{"compound": "γ-Si3N4", "method": "PBE", "lattice constant a [Å]": 7.788, "lab value": "a = 7.8 Å (γ, powder, X-ray diffraction)"}
{"compound": "zircon-type CaCrO4 (110)", "system": "7.8 Å thick film", "method": "B3LYP", "remark": "doubtful", "computed smallest direct gap [eV]": 3.871}
{"compound": "ilmenite-type MgSnO3", "method": "r2SCAN", "formation energy [eV per atom]": -2.39}
{"compound": "InGa2Al3As2P4", "space_group": "P1", "method": "PBEsol", "remark": "doubtful", "mean electron effective mass [electron masses]": 0.35}
{"compound": "orthorhombic ordered Hf0.5Ti1.5N (010)", "space_group": "Amm2, #38", "system": "10.4 Å thick film", "method": "PBEsol", "work function [eV]": 3.63}
{"compound": "trigonal Hf2ZrC3", "space_group": "P-3m1, #164", "method": "SevenNet-0 (machine-learned potential)", "formation energy [eV per atom]": -0.96}
{"compound": "InGaS3", "space_group": "R3c", "method": "PW91", "remark": "doubtful: the gap is so narrow that the bands may be crossed or inverted", "computed smallest direct gap [eV]": 0.202, "lab value": "InGaS3 (P61): band gap = 2.73 eV (imaging spectroscopic ellipsometry)"}
{"compound": "Zn2AsBr", "space_group": "R3m", "system": "(11-20) surface, 6.1 Å film", "method": "WC", "electron affinity [eV]": 3.87}
{"compound": "CsIO3", "space_group": "R3m", "method": "r2SCAN", "lattice constant a [Å]": 6.632, "lattice constant c [Å]": 8.117, "lab value": "a = 6.605, c = 8.087 Å (296 K, diffraction)"}
{"compound": "cubic ordered Zn0.75Cd0.25O", "space_group": "P-43m, #215", "method": "LDA", "remark": "doubtful: it includes the strain energy of another functional's geometry", "energy of mixing from CdO and ZnO in the F-43m structure [meV/atom]": 21.58}
{"compound": "SnS2", "space_group": "Fd-3m", "system": "(001) surface, 10.4 Å film", "method": "PBEsol", "mean distance to the nearest neighbour [Å]": 2.521, "distance between the film's outermost nuclei [Å]": 8.250, "shortest distance between two atoms [Å]": 2.463}
{"compound": "monoclinic NiFe", "space_group": "C2/m, #12", "method": "PBEsol", "net magnetic moment [μB per atom]": 1.58, "lab value": "Fe0.5Ni0.5 (alloy, Fm-3m): saturation moment per atom = 1.65 μB (magnetisation)"}
{"compound": "ScPdSb", "system": "slab cut parallel to the (110) plane, thickness t ≈ 9 Å (ordered-cell indices), Cd substitution at the outermost Sb sites", "method": "PBEsol", "density of states within about 0.2 eV of the Fermi level [states/eV per atom]": 0.536}
{"compound": "rhombohedral ordered Mg0.5Zn0.5O (11-20)", "space_group": "R-3m, #166", "system": "9.0 Å thick film", "method": "PBEsol", "ionization potential [eV]": 4.86}
{"compound": "monoclinic ordered Ga0.5Al0.5Sb", "space_group": "Cm, #8", "system": "neutral Al antisite on the Ga site (Al_Ga), 32-atom supercell at -1.5% (11-20) epitaxial strain", "method": "PBE", "computed gap between filled and empty levels [eV]": 0.129}
{"compound": "monoclinic In4AlP3As2 (010)", "space_group": "Cm, #8", "system": "6.2 Å thick film", "method": "LDA", "electron affinity [eV]": 4.83}
{"compound": "orthorhombic Pb3ZrTi2O9", "space_group": "Pmm2, #25", "system": "neutral Zr antisite on the Pb site (Zr_Pb) (site 1 of 2), 30 atoms/cell", "method": "PBE", "net spin moment of the cell [μB]": 0.034, "largest spin moment on one atom [μB]": 0.350}
{"compound": "hexagonal LaGa2", "space_group": "P6/mmm, #191", "system": "neutral Ga monovacancy (V_Ga), 24 atoms/cell", "method": "r2SCAN+D4", "density of states within about 0.4 eV of the Fermi level [states/eV per atom]": 0.568}
{"compound": "trigonal Hf3S5Se", "space_group": "P3m1, #156", "system": "neutral Se monovacancy (V_Se), 36 atoms/cell", "method": "r2SCAN+D3(BJ)", "remark": "doubtful: the moment doesn't fit the electron count, so bands are partly filled on this k-mesh", "net spin moment of the cell [μB]": 1.826, "largest spin moment on one atom [μB]": 0.276}
{"compound": "w-InN (11-20)", "system": "3.5 Å thick film", "method": "PBEsol", "electron affinity [eV]": 4.45, "lab value": "InN (P63mc): electron affinity = 5.7 eV"}
{"compound": "FeB-type TiB (001)", "system": "9.0 Å thick film", "method": "LDA", "work function [eV]": 3.91}
{"compound": "monoclinic Cs6InAs3", "space_group": "P21/m, #11", "method": "PBE", "formation energy [eV per atom]": -0.39}
{"compound": "orthorhombic ordered W0.5Mo0.5", "space_group": "Pmmm, #47", "method": "WC", "density of states within about 0.4 eV of the Fermi level [states/eV per atom]": 0.541}
{"compound": "Ti3C2Si", "space_group": "P63/mmc", "system": "neutral Si vacancy, 48-atom cell, from the pure elements", "method": "PET-OMat-S (machine-learned potential)", "formation energy [eV]": 1.87}